Crystal & Space group & System & Method & Volume per atom [A^3/atom] & experimental value \\
\hline
alpha-Sn & Fd-3m & at 4 GPa & LDA & 31.8 & Sn (Fd-3m) at ambient pressure: volume 34.19 Å³/atom (diffraction) \\
rock salt CaO & - & at 8 GPa & rigid-ion Morse (force field) & 12.9 & CaO (Fm-3m) at ambient pressure: volume 13.94 Å³/atom (298 K, diffraction) \\
breithauptite (NiSb) & - & at 15 GPa & LDA & 15.2 & NiSb (P63/mmc) at ambient pressure: volume 17.28 Å³/atom (diffraction) \\
body-centered cubic Rb & - & - & PBEsol & 86.2 & volume 88.14 Å³/atom (77 K, diffraction) \\